| formula | symmetry | system | method | theoretical lowest direct band-gap energy E_dir [eV] | lab value |
|---|---|---|---|---|---|
| sodium metaphosphate | R3m, no. 160 | with the lattice vectors of AgPO3 | GW (G0W0@PBE) | 6.181 | - |
| BN | - | sheet, +1% biaxial strain in its plane | HSE06 hybrid DFT | 6.015 | - |
| ordered Sc0.5Al0.5N | P-3m1, no. 164 | - | GW (G0W0@PBEsol) | 2.352 | - |
| Cs2Cu2TiSe4 | P42/mcm, no. 132 | pressurized to 2 GPa | DFT (PBEsol) | 1.489 | - |
| wurtzite cadmium sulfide | P63mc, no. 186 | under biaxial strain of +1% in the (10-10) plane | DFT-LDA | 0.939 | unstrained CdS (hexagonal, P63mc): band gap = 2.53 eV |
| ordered Sn0.5Ge0.5S | Pmc21, no. 26 | with the lattice vectors of PbGeS2 | PBE0@PBE | 2.205 | - |
| cubic calcium metasilicate perovskite | - | - | DFT (PBE) | 4.503 | - |
| InAl3As4 | Pm | on the lattice of GaAl3As4 | mBJ | 1.976 | - |
| PbIn2O4 | Cc, no. 9 | - | DFT (PBE) | 2.481 | - |
| wurtzite Si0.5Ge0.5 | - | pressurized to 2 GPa | rSCAN | 0.851 | - |
| aluminum nitride | Fm-3m, no. 225 | - | DFT-LDA | 6.135 | AlN (F-43m): smallest direct gap = 5.93 eV (film, spectroscopic ellipsometry) |
| stannite-type silver zinc tin sulfide | - | under biaxial strain of +0.8% in the (100) plane | HSE06@PBE | 1.204 | - |
| ordered Cd0.5Zn0.5S | P3m1, no. 156 | under biaxial strain of -2% in the (11-20) plane | DFT (PBEsol) | 1.342 | - |
| CsTlP2S6 | Imm2 | +1.2% biaxial strain in the (100) plane | PBE0@PBE | 3.552 | - |
| ordered CdS0.5Se0.5 | P3m1, no. 156 | - | HSE06@PBE | 1.446 | - |
| bismuth oxyfluoride | R-3m, no. 166 | biaxially strained by -3.6% in the (0001) plane, cell otherwise fixed | GW (G0W0@PBE) | 4.243 | unstrained BiOF (P4/nmm): band gap = 3.6 eV (direct) |